First-principles data

Formula & Symmetry & Case & Theory & Result & expt. \\
\hline
PtSb$_2$Sr$_2$(001) surface & Cmc2$_1$, No. 36 & - & r²SCAN & surface energy 0.43 J/m2 & - \\
AlCu$_4$Zn$_3$ & R-3m, No. 166 & - & r²SCAN & volume 12.5 Å³/atom & - \\
MnO & Fm-3m & temperature: 300 & PET-OMat, anharmonic (SCPH), on a structure that the potential relaxed and DFT didn't & lowest static mode wavenumber in the superlattice at 300 K from SCPH using a machine-learned force field 74 cm-1; lowest cell-doubling ω$_{static}$ (SCPH, 300 K, MLIP) 136 cm-1; lowest static optical phonon frequency at Γ, if that mode is polar (SCPH, ML potential, 300 K) 248 cm-1; σ^A (300 K, SCPH, MLIP, incl. zero-point motion) 0.26; F$_{vib}$(300 K, SCPH, MLIP) 17.1 meV atom⁻¹; dynamical stabilization temperature (SCPH, machine-learned potential) 0.0 K & - \\
IrOsRe$_2$(011) surface & Pmm2, No. 25 & - & r²SCAN & surface energy 3.48 J/m2 & - \\
tetragonal yttrium oxyfluoride & - & - & evGW0 & calculated energy gap 7.61 eV & YOF (R-3m): band gap 7.2 eV (powder) \\
RuSiSe & Pmn21 & - & r2SCAN+rVV10 & E$_{form}$ -0.43 eV per atom & - \\
GeHg$_2$Se$_4$ & I-4, No. 82 & carriers: holes & PBEsol, with HSE06's band energies & μ$_h$ (best axis, full matrix elements) 71 cm² V⁻¹ s⁻¹; basal-plane hole mobility (tetragonal, trigonal or hexagonal crystal) 71 cm² V⁻¹ s⁻¹; μ$_p$ ∥ c (uniaxial crystal) 55 cm² V⁻¹ s⁻¹; p-type weighted mobility μ$_p$(m$_d$*/m$_0$)^(3/2) 28 cm² V⁻¹ s⁻¹; momentum scattering time of holes 26 fs; magnitude of the Seebeck coefficient at a hole concentration of 10¹⁸ cm⁻³ in that model 450 μV/K & - \\
Ag$_3$P$_6$Sn$_5$ & I-43m, No. 217 & - & r²SCAN & ρ 5.62 g/cc; cohesive energy of the solid 3.27 eV per atom & - \\
tin monophosphide(010) surface & Cmcm, No. 63 & - & r²SCAN & work function Φ 4.46 eV & - \\
BiLiS$_2$ & R-3m, No. 166 & wavelength: 248 & HSE06 with independent particles & optical absorption coefficient at 248 nm (HSE06 bands) 150.38 per μm; HSE06 high-frequency dielectric constant in the independent-particle approximation 8.81 & - \\
Ba$_3$BiN & R-3m, No. 166 & - & HSE & calculated energy gap 1.37 eV & - \\
Sm3IrO7 & P212121 & temperature: 300 & Boltzmann equation in r2SCAN & mean relative phonon linewidth at 300 K (r2SCAN) 2.8 %; proportion of κ$_L$ due to wave-like phonon tunnelling at 300 K (Boltzmann equation, r2SCAN) 24.84 % & - \\
Br$_5$IZn$_2$ & C2, No. 5 & - & r2SCANh & net magnetization 0.00 Bohr magnetons per atom & - \\
oxygen difluoride(111) surface & Aea2, No. 41 & - & r2SCAN+rVV10 & surface energy 0.08 J/m2 & - \\
manganese monosilicide & P4/mmm, No. 123 & - & r²SCAN & volume 11.1 Å³/atom & MnSi (P213): volume 11.82 Å³/atom (diffraction) \\
FeNiGe2P6 & C2 & - & r²SCAN & K$_0$ 118 GPa & - \\